Calculated properties

TaInSeS [No. 25], 3/3 superlattice by DFT (PBEsol) → volume per atom 22 Å^3/atom
NbSe2, sheet, two layers, turned 180°, Se over Nb by DFT-LDA → vacuum work function 5.8 eV
ordered Cs0.5K0.5SnP [No. 156], 1/1 superlattice by DFT (PBEsol) → calculated Eg 0.7 eV
Ta2WCo [Fm-3m] by DFT-LDA (remark: doubtful: it includes the strain energy of another functional's geometry) → E_form 0.0 eV atom⁻¹
cubic LaAlO3 [Pm-3m] by DFT (PBEsol) → volume per atom 11 Å^3/atom [measured: volume 11.08 Å³/atom (diffraction)]
rock-salt SrS [No. 225] by r2SCAN+D3(BJ) → harmonic mean of the directional hole effective masses 0.566 m0
ScGe2SbS5, nanosheet, double layer, interlayer rotation 180°, S–S eclipsed across the interface by rVV10 (remark: doubtful) → vacuum work function 6.7 eV
PdBrCl [No. 9], 1/1 superlattice by DFT (PBE) (remark: doubtful: it includes the strain energy of another functional's geometry) → E_form -0.4 eV atom⁻¹
Co3Ag [P63/mmc] by DFT (PBE) (remark: doubtful) → density of states within about 0.4 eV of the Fermi energy 1.142 states/eV per atom, spin polarization near the Fermi level -74.13 %
CdHg2Zn3Se3S3 [Cm], 1 + 1 superlattice by mBJ → harmonic mean of the directional hole effective masses 0.399 m0
ordered Cs0.5Rb0.5SnBr3 [No. 123], 1/1 superlattice by DFT-LDA → volume per atom 37 Å^3/atom
CaBrCl [P2/m], 1 + 1 superlattice by DFT-LDA → conduction-band effective mass 0.63 m0
VS2, nanosheet, double layer, interlayer rotation 180°, S–S eclipsed across the interface by DFT (PBEsol) → vacuum work function 6.1 eV
TaVCo6 [No. 67], 2/2 superlattice by DFT (PBEsol) → magnetic moment 0.5 μ_B/atom
Ta2NbVC4 [No. 187], 2/2 superlattice by AM05 → density of states within about 0.4 eV of the Fermi energy 0.806 states/eV per atom, highest spin moment of any atom 0.006 μ_B
Mn6Zn2CN [No. 123] by DFT (PBE) → calculated Eg 0.0 eV
FeCuNi2 [No. 10] by SevenNet-0 (machine-learned potential) → polycrystalline shear modulus in the Voigt-Reuss-Hill approximation 59.81 GPa, Hill-averaged Young's modulus 161.1 GPa, frequency of the highest optical mode at Γ in the computed cell 279.3 cm-1, Poisson's ratio (Hill) 0.347, longitudinal wave speed cL in a polycrystal 5.399 km/s, transverse sound velocity vt of the polycrystalline aggregate 2.613 km/s
BaSrZrSnO6 [No. 25], 2/2 superlattice by rigid-ion Morse (force field) → volume per atom 14 Å^3/atom
CoRh [No. 123], 1/1 superlattice by DFT (PBEsol) → density of states within about 0.4 eV of the Fermi energy 1.520 states/eV per atom, spin polarization near the Fermi level -17.21 %, highest spin moment of any atom 1.826 μ_B
CeCuSn [No. 194] by SevenNet-0 (machine-learned potential) → E_form -0.5 eV atom⁻¹
MnBi2Te4, nanosheet, bilayer, parallel stacking, Te over Te by PBE+D3(BJ) → VBM depth below vacuum 4.5 eV
ordered Sn0.5Ge0.5C [No. 186] by DFT (PBE) → volume per atom 14 Å^3/atom
SnGeSi4 [No. 119], 1/1 superlattice by GFN1-xTB (tight binding) → volume per atom 24 Å^3/atom
Ta2NbVC2 [No. 156], 1/1 superlattice by SevenNet-0 (machine-learned potential) → bulk modulus 198 GPa
ordered Cd0.5Zn0.5Se0.5S0.5 [No. 25], 1/1 superlattice by DFT (PBE) → harmonic mean of the directional hole effective masses 0.244 m0
ordered MnSTe0.5Se0.5 [No. 6], 1/1 superlattice by r2SCAN meta-GGA (remark: doubtful: it includes the strain energy of another functional's geometry) → E_form -0.6 eV atom⁻¹
ordered AlAs0.5P0.5 [No. 160] by DFT-LDA → conduction-band effective mass 0.31 m0
HfVO4 [P-421m], 2 + 2 superlattice by SevenNet-0 (machine-learned potential) → volume per atom 12 Å^3/atom
Hf2TiSnC2O2 [No. 6], 1/1 superlattice by DFT (PBEsol) → density of states within about 0.4 eV of the Fermi energy 0.260 states/eV per atom
AlGaB2P4 [P3m1], 2 + 2 superlattice by DFT (PBEsol) → crystallographic density Dx 3.208 g/cm^3, average nearest-neighbour interatomic distance 2.077 angstrom, a-axis lattice constant 3.488 angstrom, lattice parameter c 23.80 angstrom, average nearest-neighbor distance around Ga (CN = 4) 2.268 angstrom, average nearest-neighbor distance around Al (CN = 4) 2.290 angstrom
PbBr2, sheet, two layers, parallel, Br over a deeper Br by optB88-vdW → calculated direct band gap 2.755 eV
GaSe, nanosheet, double layer, interlayer rotation 180°, Se–Se eclipsed across the interface by LAK → calculated direct band gap 2.615 eV